* α-CsSnI3 [Pm-3m]: PBE+D3 average volume per atom 49.2 Å3/atom [expt.: CsSnI3 (Pnma): volume = 43.59 Å³/atom (300 K, diffraction)]
* ordered Sc0.6In0.4N [I4/mmm], (001) plane strained biaxially by -3%, remaining dimensions unchanged: PET-OMat-S (machine-learned potential) (remark: without LO-TO splitting) highest-frequency Γ mode without LO–TO splitting 613 cm⁻¹
* CdNiSeTe [R3m]: DFT-LDA (remark: doubtful: it includes the strain energy of another functional's geometry) ΔE_f -0.09 eV/atom
* MnPS3, sheet: WC (remark: not the ground state) magnetization M 0.95 μ_B/atom
* CdZn5O6 [Cm], +0.8% uniaxial strain along [001]: DFT (PBEsol) unit cell dimension a 12.05 Å, lattice constant b 3.274 Å, c-axis length 7.891 Å, mass density 5.912 g/cm3, average nearest-neighbor distance 1.988 Å, shortest O–neighbor distance in the first coordination shell 1.948 Å
* ordered SnSe0.5Te0.5 [P4/mmm]: r²SCAN+rVV10 ΔE_f -0.33 eV/atom
* KTiOSe [Pmm2], under biaxial strain of -1.5% in the (100) plane: DFT (PBEsol) computed band gap 0.00 eV
* zinc-blende AgCl, +3% [110] uniaxial strain, lateral dimensions fixed: WC computed band gap 1.20 eV [expt.: unstrained AgCl (Fm-3m): band gap = 3.3 eV (approximate)]
* YVCoAu [Amm2], under 2.5 GPa pressure: DFT (PBE) longest V–X distance (X = first-shell neighbor) 2.259 Å, change in cell volume -3.061 %
* AlTaO4 [P-4m2]: DFT (PBEsol) average volume per atom 9.8 Å3/atom [expt.: AlTaO4 (C2/m): volume = 11.73 Å³/atom (diffraction)]
* LaNdO3 [P3m1], +1% biaxial strain in the (0001) plane: SevenNet-0+D3(BJ) (machine-learned potential) average volume per atom 15.9 Å3/atom
* BaCaTi2O6 [P4/mmm]: MACE-MPA-0 (machine-learned potential) ΔE_f -3.21 eV/atom
* HfZrTi2Se8 [Cmm2]: SevenNet-0+D3(BJ) (machine-learned potential) (remark: without LO-TO splitting) highest-frequency Γ mode without LO–TO splitting 255 cm⁻¹
* BC2N [P2221]: MACE-MPA-0 (machine-learned potential) ΔE_f -0.20 eV/atom
* FeAl2 [I4/mmm], at the lattice parameters of RuAl2: DFT-LDA average band velocity magnitude at E_F 1.867 10⁵ m/s
* tiemannite (HgSe): vdW-DF-cx (remark: without LO-TO splitting) highest-frequency Γ mode without LO–TO splitting 124 cm⁻¹ [expt.: highest zone-centre phonon = 132 cm⁻¹ (far-infrared reflectivity)]